DFT results

| formula | space group | system | functional | remark | highest phonon wavenumber at q = 0 (without LO–TO splitting) [cm-1] | expt. |
|---|---|---|---|---|---|---|
| hexagonal MoP | - | (11-20) in-plane biaxial strain of -3% | DFT-PBEsol | without LO-TO splitting | 436 | unstrained MoP (P-6m2): highest zone-centre phonon 409 cm⁻¹ (single crystal, Raman at room temperature) |
| gamma′-Ni4N | - | ε_biax = +2.4% in the (001) plane, all other strains zero | DFT-r2SCAN | without LO-TO splitting | 613 | - |
| rhombohedral Al4C3 | - | +2.25% [1-100]/[0001] shear strain | DFT-PBEsol | without LO-TO splitting | 857 | unstrained Al4C3 (R-3m): highest zone-centre phonon 864.4 cm⁻¹ (powder, Raman) |
| CuLi | Pm-3m, #221 | keeping the PdLi lattice | HSE12s+SOC | without LO-TO splitting | 357 | - |
| H4SnP2F2 | C2/m, #12 | - | rVV10 | without LO-TO splitting | 2400 | - |
| NaLaTe2 | R-3m | - | PET-OMat-S (machine-learned potential) | without LO-TO splitting | 149 | - |
| AuRh | P-6m2, #187 | - | DFT-r2SCAN | without LO-TO splitting | 189 | - |
| Sc6SbAs2Se3 | C2/m, #12 | - | DFT-r2SCAN | without LO-TO splitting | 295 | - |
| CsKPdSi2 | P-6m2, #187 | - | MACE-MPA-0 (machine-learned potential) | without LO-TO splitting | 594 | - |
| In3Al2GaP6 | C2/m, #12 | - | DFT-r2SCAN | without LO-TO splitting | 286 | - |
| PbSnSSe | P2/m | +1.6% biaxial strain in the (010) plane | MACE-MPA-0 (machine-learned potential) | without LO-TO splitting | 196 | - |
| BeZn3S4 | P-4m2, #115 | - | DFT-PBEsol | without LO-TO splitting | 562 | - |
| ordered Sc0.5Ga0.5N | P3m1, #156 | -4.5% [1-100] uniaxial strain | DFT-PBEsol | without LO-TO splitting | 632 | - |
| PtGe | C2/m, #12 | at p = 2 GPa | DFT-r2SCAN | without LO-TO splitting | 263 | - |
| Ag2ZnGa2 | P-3m1, #164 | - | HSE12s | without LO-TO splitting | 207 | - |
| Hf2ZrIr6Pt3 | C2/m, #12 | (001) in-plane biaxial strain of -1.5% | DFT-r2SCAN | without LO-TO splitting | 229 | - |
| In4Al3Sb4As3 | R3m | - | MACE-MPA-0 (machine-learned potential) | without LO-TO splitting | 313 | - |
| CdZnSSe | R3m | - | DFT-PBEsol | without LO-TO splitting | 327 | - |
| ordered In0.6Ga0.2Al0.2N | R3m, #160 | ε_biax = +3% in the (10-10) plane, all other strains zero | DFT-r2SCAN | without LO-TO splitting | 719 | - |
| Rb2AuBi | Cmcm, #63 | keeping the Rb2AgBi lattice | DFT-HSE06 | without LO-TO splitting | 144 | - |
| NaMg2GaO4 | I-42m | - | MACE-MPA-0 (machine-learned potential) | without LO-TO splitting | 596 | - |
| Sr2PtH4 | I4/mmm | - | r²SCAN+D3(BJ) | without LO-TO splitting | 2067 | - |
| MgPb2SSe2 | P-3m1 | - | PET-OMAD-S (machine-learned potential) | without LO-TO splitting | 246 | - |
| ordered In0.25Ga0.75P | Pm, #6 | at p = 3 GPa | DFT-r2SCAN | without LO-TO splitting | 402 | - |